Formula; Space group; Case; Functional; Result; lab value
calcium copper oxide CaCu2O2; I-42d; -; r2SCAN meta-GGA; formation enthalpy -1.50 eV atom⁻¹; -
strontium gold arsenide Sr2AuAs; Fm-3m; -; the RPA on formation and cohesion (on PBEsol's orbitals); cohesive energy in the random-phase approximation 3.31 eV atom⁻¹; -
CrAsTe; P213; -; DFT (PBE); "largest site-resolved magnetic moment 2.82 μB; saturation magnetization 0.54 T; energy by which FM order is favored over the best competing order 69 meV per magnetic atom"; -
lithium iron tin germanide LiFe6Sn2Ge4; P6/mmm; -; r2SCAN meta-GGA; total magnetic moment per atom 0.00 μ_B/atom; -
sodium iron oxide Na2FeO3; Cc; -; r2SCAN+U; "largest site-resolved magnetic moment 3.10 μB; saturation magnetization 0.00 T; energy by which FM order is favored over the best competing order -60 meV per magnetic atom"; -
Zr-Mn-Tl compound Zr5MnTl3; P63/mcm; -; r2SCAN meta-GGA; "largest site-resolved magnetic moment 4.19 μB; saturation magnetization 0.00 T; Fermi-level spin polarization magnitude 0.0 %; energy by which FM order is favored over the best competing order -95 meV per magnetic atom"; -
YCoGa5; P4/mmm; compare: unasked; DFT-LDA; "volume in the local-density approximation 16.10 Å3/atom; LDA formation energy -0.536 eV atom⁻¹"; -
beryllium titanium nitride Be3Ti3N5; R3m; -; r2SCAN meta-GGA; computed bandgap 0.00 eV; -
indium chloride InCl; Pm-3m; -; HSEsol; total magnetic moment per atom 0.00 μ_B/atom; -
Cl3FPb2; Fdd2; -; HSE06 hybrid DFT; total magnetic moment per atom 0.00 μ_B/atom; -
MgSO4·5H2O; P-1; -; r2SCAN+rVV10; formation enthalpy -1.40 eV atom⁻¹; -
vanadium manganese iron silicide VMnFeSi; F-43m; -; DFT (PBE); "crystallographic density D_x 7.08 g/cc; E_coh 5.23 eV atom⁻¹; DOS at the Fermi level 0.19 per eV per atom"; -
inverse spinel Al2NiO4; Imma; -; r2SCAN meta-GGA; formation enthalpy -2.69 eV atom⁻¹; Al2NiO4 (Fd-3m): formation enthalpy = -1921 kJ/mol (298 K, Kubaschewski's thermochemical tables)
PbSb2O6-type CaO6Sb2; -; -; DFT (PBE); formation enthalpy -1.85 eV atom⁻¹; -
manganese aluminum oxide Mn3Al8O18; R-3; -; r2SCAN+U; "crystallographic density D_x 4.41 g/cc; decomposition energy ΔE_d (compound minus competing phases) 42 meV atom⁻¹"; -
Bi2CdS4; C2/m; -; HSE06 hybrid DFT; computed bandgap 1.98 eV; -
lithium manganese titanium iodide LiMnTiI6; R3; -; r2SCAN+U+rVV10; atomic volume 33.4 Å3/atom; -
Pd-Mn-Sn compound Pd2MnSn; Fm-3m; -; r2SCAN+rVV10; formation enthalpy -0.55 eV atom⁻¹; -
manganese copper arsenide MnCuAs; Pnma; -; DFT (PBE); formation enthalpy -0.03 eV atom⁻¹; -
Ni(NH3)2Cl2; Imm2; -; r2SCAN+rVV10; "crystallographic density D_x 2.08 g/cc; decomposition energy ΔE_d (compound minus competing phases) 48 meV atom⁻¹; E_coh 3.46 eV atom⁻¹"; -
A15 Mo3Ge; Pm-3n; -; r2SCAN meta-GGA; formation enthalpy -0.15 eV atom⁻¹; formation enthalpy = -21 kJ/mol
yttrium platinum silicide YPt2Si; Cmcm; -; r2SCAN meta-GGA; "crystallographic density D_x 11.38 g/cc; E_coh 6.25 eV atom⁻¹; DOS at the Fermi level 0.64 per eV per atom"; -
thallium silver iodide Tl2AgI3; R-3; -; r2SCAN+rVV10; "crystallographic density D_x 7.23 g/cc; decomposition energy ΔE_d (compound minus competing phases) -8 meV atom⁻¹; E_coh 2.63 eV atom⁻¹"; -
HfO6TeTl2; Fm-3m; -; r2SCANh; atomic volume 13.3 Å3/atom; -
Li-Sr-Pb compound Li2SrPb; Fm-3m; -; r2SCAN meta-GGA; atomic volume 23.8 Å3/atom; -
barium palladium germanide BaPd5Ge3; Cmcm; -; r2SCAN meta-GGA; formation enthalpy -0.65 eV atom⁻¹; -
Al2O5Si; P-1; -; r2SCAN meta-GGA; compression modulus 168 GPa; Al2O5Si (Pnma): bulk modulus = 164 GPa (single crystal, single-crystal X-ray diffraction to 8.5 GPa)
rubidium lutetium selenide RbLuSe2; R-3m; -; HSEsol; "computed E_g^dir 3.51 eV; crystallographic density D_x 6.06 g/cc; decomposition energy ΔE_d (compound minus competing phases) -177 meV atom⁻¹"; -
AgCoP2Se6; P-31c; -; an optimally tuned hybrid (PBE-based); "tuned short-range exact-exchange mixing parameter 28.9 %; WF spread Ω for the orbital used to tune the hybrid 2.61 Å²"; -
terbium copper oxide TbCuO2; R-3m; temperature: 1200; PET-OMat corrected by r2SCAN; "spread in axial thermal expansivity (largest minus smallest) from 300 to 1200 K, by molecular dynamics with an interatomic potential corrected by density functional theory 2.5 ppm/°C; magnitude of the average coefficient of linear thermal expansion between 300 and 1200 K 5.3 ppm/°C"; -
zinc beryllium selenide ZnBe3Se4; Pmn21; -; r2SCAN+rVV10; formation enthalpy -0.90 eV atom⁻¹; -
Co2O5P; P4122; -; r2SCAN+U; "max. AM spin splitting 0.34 eV; average altermagnetic (AM) splitting of opposite-spin bands 0.075 eV; energy gain of the most stable altermagnetic configuration over the lowest non-altermagnetic one 19.5 meV per magnetic atom"; -